Calculated properties

Within WC, Mg4PI5 (P-62m) is found to have a hole conductivity effective mass (directional harmonic mean) of 0.882 m_e.
Within PET-OMat-S (machine-learned potential), Cr2SrBaO6 (No. 225) (remark: not the ground state) is found to have a volume per atom of 12 A^3/atom.
Within EAM (force field), PdAgCo2 (No. 10) is found to have an isotropic shear modulus μ (Hill approximation) of 57.09 GPa, a modulus of elasticity (Hill average) of 154.7 GPa, a ν_VRH of 0.355, a longitudinal sound velocity vl (polycrystalline) of 5.026 km/s, a shear sound speed (polycrystalline) of 2.383 km/s and a Debye temperature ΘD from the average sound velocity of 333.5 K.
Nb5Si3 (P63/mcm) (-1% biaxial strain in the (11-20) plane) was studied in LDA (remark: doubtful: the average over energy may be far from the value at the Fermi level itself, and can even change the other way), where its mean density of states in a window of roughly ±0.4 eV centred on EF equals 0.691 states/eV per atom.
ordered W0.5Mo0.5Te2 (No. 187) was studied in rev-vdW-DF2, where its computed lowest direct bandgap equals 0.924 eV.
MnTiO4 (No. 65) was studied in r²SCAN (remark: doubtful), where its electron effective mass equals 0.35 m_e.
AlIn5P4As2 (No. 156) (-3% biaxial strain in the (0001) plane) was studied in r²SCAN, where its length of lattice vector a equals 4.038 angstrom, its c-axis length equals 20.86 angstrom, its calculated density equals 4.931 g cm⁻³, its mean nearest-neighbour distance equals 2.490 angstrom, its smallest first-neighbour distance of aluminum equals 2.364 angstrom and its maximum first-shell Al–neighbour separation r_max equals 2.466 angstrom.
Within PET-OMat-S+D3(BJ) (machine-learned potential), PbHgTe2 (No. 115) (remark: without LO-TO splitting) is found to have a highest Γ-point phonon frequency of 121 cm^-1.
Within GGA-PBEsol, InPtBa (No. 187) is found to have a ΔHf of -0.6 eV atom⁻¹.
Within GGA-PBEsol, Ta2As3P (Cm) (-1% uniaxial strain along [001]) is found to have a lowest optical phonon frequency at Γ (imaginary shown as negative) of 125.4 cm^-1.
PbCdSSe (R3m) was studied in r²SCAN (remark: doubtful: it includes the strain energy of another functional's geometry), where its ΔHf equals -0.7 eV atom⁻¹.
Within MACE-MPA-0 (machine-learned potential), GaIn2Sb3 (No. 164) is found to have a bulk modulus B0 of 47 GPa.
TiMo2S5Se (No. 156) was studied in LDA, where its mean density of states in a window of roughly ±0.2 eV centred on EF equals 0.207 states/eV per atom.
Within LDA, Ge4S3Se5 (C2) (-2% biaxial strain in the (001) plane) is found to have a volume per atom of 23 A^3/atom.
Within GGA-PBE, La2MnCoSi2 (P-4m2) (+2% biaxial strain in the (001) plane) is found to have a length of lattice vector a of 4.181 angstrom, a c-axis length of 7.061 angstrom, a calculated density of 6.026 g cm⁻³, a mean nearest-neighbour distance of 2.593 angstrom, a smallest first-neighbour distance of manganese of 2.377 angstrom and a maximum first-shell Mn–neighbour separation r_max of 2.377 angstrom.
Experiment gives AlN (F-43m) a static permittivity of 8.07 (film, from the ellipsometric dielectric function). zinc-blende aluminum nitride (-1.6% biaxial strain in the (110) plane) was studied in GGA-PBE, where its static relative permittivity equals 8.
Within LDA, a sheet of HfSSe (remark: doubtful) is found to have an E_vac − E_VBM of 5.8 eV.
As measured, Mg0.5Zn0.5O (alloy, P63mc) has a band gap of 4.5 eV (film). ordered Mg0.5Zn0.5O (No. 166) was studied in mBJ, where its computed lowest direct bandgap equals 4.118 eV.
Within GGA-PBEsol, AuBa2SbS4 (No. 47) (at 0.5 GPa) is found to have a length of lattice vector a of 4.154 angstrom, a b-axis lattice constant of 5.403 angstrom, a c-axis length of 9.742 angstrom, a calculated density of 5.480 g cm⁻³, a mean nearest-neighbour distance of 2.734 angstrom and a smallest first-neighbour distance of barium of 2.860 angstrom.
W3MoO12 (I4mm) (-2% biaxial strain in the (001) plane) was studied in PET-OMAD-S (machine-learned potential), where its E(ε) − E(0) equals 14.12 meV/atom and its mean biaxial stress (tension positive) equals -7.900 GPa.
InPb2VO6 (Amm2) was studied in PET-MAD-S 1.6 (machine-learned potential) (remark: without LO-TO splitting), where its highest Γ-point phonon frequency equals 841 cm^-1.
A 2D sheet of Sn2GeCdO4 was studied in revPBE, where its computed lowest direct bandgap equals 1.463 eV.
Nd2Se3 (neodymium sesquiselenide) (No. 164) was studied in PW91, where its mean density of states in a window of roughly ±0.2 eV centred on EF equals 5.806 states/eV per atom, its spin polarisation near the Fermi level equals 100 % and its highest spin moment of any atom equals 3.115 μB.
Cd2ZnSSe2 (Cm) (+1% biaxial strain in the (100) plane) was studied in r²SCAN, where its volume per atom equals 26 A^3/atom.